Within r2SCAN+rVV10, AuScS2 [R-3m] (remark: without LO-TO splitting) is found to have a top zone-centre optical mode of 422 cm-1.
Within r2SCAN+D4, CuSc(CN<sub>2</sub>)<sub>2</sub> [R-3m, No. 166] (remark: without LO-TO splitting) is found to have a top zone-centre optical mode of 2333 cm-1.
Within r2SCAN meta-GGA, Cs8Hf4AsF21 [P3m1] (remark: without LO-TO splitting) is found to have a top zone-centre optical mode of 579 cm-1.
Cd(HCO2)2 [Pnnm] was studied in r2SCAN meta-GGA (remark: without LO-TO splitting), where its top zone-centre optical mode equals 3047 cm-1.
Within r2SCAN+rVV10, Sb3S4Cl [C2/m] (remark: without LO-TO splitting) is found to have a top zone-centre optical mode of 297 cm-1.
HfZrSe4S2 [Pm] was studied in r2SCAN+rVV10 (remark: without LO-TO splitting), where its top zone-centre optical mode equals 339 cm-1.
scheelite-type NaBiW<sub>2</sub>O<sub>8</sub> [I-4, No. 82] was studied in r2SCAN meta-GGA (remark: without LO-TO splitting), where its top zone-centre optical mode equals 917 cm-1. Measurements on NaBiW2O8 (alloy, I41/a) find a highest zone-centre phonon of 910 cm⁻¹ (Raman).
Within r2SCAN+rVV10, Tl<sub>2</sub>Pd<sub>3</sub>Se<sub>4</sub> [Fmmm, No. 69] (remark: without LO-TO splitting) is found to have a top zone-centre optical mode of 251 cm-1.
Within r2SCAN meta-GGA, RbLu2F7 [Cccm] (remark: without LO-TO splitting) is found to have a top zone-centre optical mode of 568 cm-1.
Within r2SCAN+rVV10, BaMg<sub>2</sub>F<sub>6</sub> [Fm-3m, No. 225] (remark: without LO-TO splitting) is found to have a top zone-centre optical mode of 519 cm-1.
Bi2HgSe2Br4 [C2/m] was studied in r2SCAN meta-GGA (remark: without LO-TO splitting), where its top zone-centre optical mode equals 226 cm-1.
TlHgBr<sub>3</sub> [Pnma, No. 62] was studied in r2SCAN+rVV10 (remark: without LO-TO splitting), where its top zone-centre optical mode equals 198 cm-1.
Within r2SCAN meta-GGA, BeKNbO4 [Pna21] (remark: without LO-TO splitting) is found to have a top zone-centre optical mode of 964 cm-1.
Within r2SCAN+rVV10, KNaCl<sub>2</sub> [I4<sub>1</sub>/amd, No. 141] (remark: without LO-TO splitting) is found to have a top zone-centre optical mode of 210 cm-1.
KLiSiF<sub>6</sub> [P-31c, No. 163] was studied in r2SCAN+rVV10 (remark: without LO-TO splitting), where its top zone-centre optical mode equals 844 cm-1.
Pb<sub>5</sub>I<sub>2</sub>F<sub>8</sub> [R3m, No. 160] was studied in r2SCAN+rVV10 (remark: without LO-TO splitting), where its top zone-centre optical mode equals 387 cm-1.
CaBe<sub>2</sub>N<sub>2</sub> [I4/mcm, No. 140] was studied in r2SCAN meta-GGA (remark: without LO-TO splitting), where its top zone-centre optical mode equals 1113 cm-1.
SrTiO3 [R3m] was studied in r2SCAN meta-GGA (remark: without LO-TO splitting), where its top zone-centre optical mode equals 550 cm-1. Experimentally, SrTiO3 (cubic perovskite, Pm-3m) has a highest zone-centre phonon of 544 cm⁻¹ (single crystal, 300 K, infrared ellipsometry).
Within r2SCAN meta-GGA, CsTaB<sub>2</sub>O<sub>6</sub> [Pmn2<sub>1</sub>, No. 31] (remark: without LO-TO splitting) is found to have a top zone-centre optical mode of 1532 cm-1.
Sr<sub>3</sub>As<sub>10</sub>P<sub>4</sub> [P2<sub>1</sub>/c, No. 14] was studied in r2SCAN+rVV10 (remark: without LO-TO splitting), where its top zone-centre optical mode equals 369 cm-1.
Within r2SCAN+D4, ScOF [R-3m, No. 166] (remark: without LO-TO splitting) is found to have a top zone-centre optical mode of 535 cm-1.
Within r2SCAN meta-GGA, Ba<sub>2</sub>ZnUO<sub>6</sub> [Fm-3m, No. 225] (remark: without LO-TO splitting) is found to have a top zone-centre optical mode of 743 cm-1. As measured, it has a highest zone-centre phonon of 762 cm⁻¹ (powder, Raman).
Within r2SCAN meta-GGA, Ce<sub>5</sub>Sm<sub>2</sub>O<sub>13</sub> [R3m, No. 160] (remark: without LO-TO splitting) is found to have a top zone-centre optical mode of 605 cm-1.
Within HSE06 hybrid DFT, LaBi<sub>3</sub>O<sub>4</sub>Cl<sub>4</sub> [Amm2, No. 38] (remark: without LO-TO splitting) is found to have a top zone-centre optical mode of 507 cm-1.